crystal & symmetry & system & functional & remark & result & experiment \\
\hline
NiAgGa$_4$ & P4/mmm & uniaxial [001] strain of -1% & BEEF-vdW & - & density of states within about 0.2 eV of the Fermi level 0.411 states/eV per atom; uniaxial stress, positive in tension -0.464 GPa & - \\
CsCrSO$_6$ & P312 & moments aligned in the same direction & LDA & - & net moment 0.11 μB per atom & - \\
HfZrTi$_2$Te$_8$ & P2/m & uniaxial [100] strain of -1.5% & r2SCAN+D3(BJ) & - & volume 28.5 Å³ per atom & - \\
FeZn13 & C2/m & +1.2% biaxial strain in the (001) plane & HSE06 & - & calculated band gap 0.00 eV & - \\
Ta$_6$FeBi$_2$ & P-62m & - & HSE06 & - & density of states within about 0.2 eV of the Fermi level 0.477 states/eV per atom & - \\
FeCoPd$_4$Ni$_5$ & Cm & +1.5% (001) biaxial strain & HSE06 & - & net moment 1.00 μB per atom & - \\
GeF$_4$ & I-43m & - & DD-r2SCANH & - & onset of strong absorption (10 per μm) 13.13 eV; reflectance at 589 nm 1.601 %; refractive index at 589 nm 1.290; extinction coefficient at 589 nm 0.000; refractive index at 193 nm 1.315; extinction coefficient at 193 nm 0.000 & - \\
WAs$_2$ & C2/m & -1.2% (100) biaxial strain & r2SCAN & - & calculated band gap 0.00 eV & - \\
La$_2$Pt$_8$NiPd & P6/mmm & +1% (10-10) biaxial strain & HSEsol & - & calculated band gap 0.00 eV & - \\
ScTa5 & Cmmm & at 1 GPa & r2SCAN & - & density of states within about 0.2 eV of the Fermi level 1.264 states/eV per atom; enthalpy relative to the Cm structure -77.79 meV/atom & - \\
MgSnN$_2$ & Cm & - & TASK & - & calculated band gap 1.50 eV & MgSnN2 (alloy, Fm-3m): band gap = 2.3 eV \\
NiPtAuZn & P4/mmm & ISPIN = 1 & PBEsol+SOC & - & density of states within about 0.4 eV of the Fermi level 0.944 states/eV per atom & - \\
WMo$_2$S$_6$ & - & nanosheet & HSE06 & - & calculated band gap 2.13 eV & - \\
MnNiZn$_4$Cd$_2$ & P4/mmm & - & PBEsol & - & net moment 0.39 μB per atom & - \\
ordered Mg$_3$Si$_{0.5}$Ge$_{1.5}$ & Amm2 & - & SevenNet-l3i5 (machine-learned potential) & - & volume 19.9 Å³ per atom & - \\
Sn$_4$HgSe$_5$ & I4/mmm & - & PBEsol & - & calculated band gap 0.00 eV & - \\
MnB & I41/amd & at 10 GPa & PBEsol & - & volume 7.7 Å³ per atom & MnB (Pnma) at ambient pressure: volume = 8.58 Å³/atom (diffraction) \\
SrCaTi2N4 & P4mm & - & r2SCAN-L & doubtful & mean electron mass 0.31 electron masses & - \\
Sr$_2$OsBiO$_6$ & R-3 & in the Ba$_2$OsBiO$_6$ lattice & LDA & - & largest spin moment on one atom 1.534 μB & - \\
Cs$_2$Sr$_2$PAs & P4mm & - & WC & - & hole mass (harmonic mean over directions) 0.922 m_e & - \\
La4PtO8 & Cmmm & at 6 GPa & PET-OMat-S (machine-learned potential) & - & volume 14.0 Å³ per atom & - \\
Mg2NiS4 & Imma & - & r2SCAN & - & energy of formation -0.89 eV per atom & - \\
RhIn$_2$ & Fm-3m & - & HSE06 & - & volume 21.0 Å³ per atom & - \\
CuCo$_2$Sn$_2$ & Pmma & +1.6% (100) biaxial strain & LDA & - & net moment 0.06 μB per atom & - \\